Crystal	Symmetry	Case	Method	Result	measured
AgCuNa₂Pt₂	C2/m, #12	-	r²SCAN	crystallographic density Dx 9.58 g cm⁻³; E_compound − E_competing phases 20 meV/atom; cohesive energy of the solid 3.62 eV atom⁻¹; density of states at the Fermi energy 0.34 per eV per atom	-
N₄WZn₃	Pmn2₁, #31	-	HSE	calculated band gap Eg 3.83 eV	band gap 4.0 eV (powder, diffuse reflectance)
Mg₃Sc	I-43m, #217	-	r²SCAN	crystallographic density Dx 2.11 g cm⁻³; E_compound − E_competing phases 48 meV/atom; cohesive energy of the solid 2.28 eV atom⁻¹; density of states at the Fermi energy 0.68 per eV per atom	-
Sc2Hf3P6	C2/m	(10-1) surface	r²SCAN	WF 4.66 eV	-
Pb2HfO6	P2/c	-	HSE	calculated smallest valence-to-conduction band separation at the same k-point 1.75 eV; calculated Eg (with SOC) 1.75 eV	-
Sn₄TiZr	F222, #22	-	r²SCAN+rVV10	rigidity modulus 59 GPa; E 146 GPa	-
Be2GeTe4	I-42m	-	r²SCAN+rVV10	incompressibility 43 GPa	-
PtTe	P4/nmm, #129	-	r²SCAN+rVV10	atomic volume 22.5 Å^3/atom	PtTe (P63/mmc): volume 19.93 Å³/atom (diffraction)
AcIO	P4/nmm, #129	-	r²SCAN+rVV10	E_f -3.11 eV atom⁻¹	-
Ti2CoAl3	P4/mmm	-	r²SCAN	incompressibility 133 GPa	-
Ga₄Mg₃O₉	C2/m, #12	-	HSE	atomic volume 10.2 Å^3/atom	-
BiLiO₃	Pnna, #52	-	HSE	calculated smallest valence-to-conduction band separation at the same k-point 2.28 eV	BiLiO3 (Pccn): optical gap 1.7 eV (diffuse reflectance)
Co2GaAl	Fm-3m	(110) surface	RPBE	H adsorption energy (RPBE) -0.54 eV; adsorption energy of CH₃ calculated with the RPBE functional 0.73 eV; RPBE adsorption energy of H relative to that of CH₃ -1.26 eV	-
BaGa₂Pd₂	Fddd, #70	-	GGA-PBEsol	crystallographic density Dx 7.41 g cm⁻³; E_compound − E_competing phases 47 meV/atom; density of states at the Fermi energy 0.55 per eV per atom	-
AgGeH₂I₃S	Cc, #9	-	HSE	magnetization M 0.00 Bohr magnetons per atom	-
AuCs₂H₂	P4/mnc, #128	-	r²SCAN+rVV10	crystallographic density Dx 4.20 g cm⁻³; E_compound − E_competing phases 55 meV/atom; cohesive energy of the solid 2.26 eV atom⁻¹; density of states at the Fermi energy 0.42 per eV per atom	-